First-principles data

Within SevenNet-l3i5 (machine-learned potential), GaAuPdSn (P3m1) is found to have a cell volume per atom of 20.4 Å3/atom.
ZnAl2O4 spinel was studied in PET-OMat-S (machine-learned potential), where its cell volume per atom equals 9.8 Å3/atom. In experiments on it, the volume is 9.44 Å³/atom (diffraction).
Within PBEsol, face-centered cubic Pd is found to have a cell volume per atom of 14.6 Å3/atom. As measured, it has a volume of 14.75 Å³/atom (diffraction).
zinc-blende BeSe (F-43m) (5 GPa) was studied in PBEsol, where its cell volume per atom equals 15.9 Å3/atom.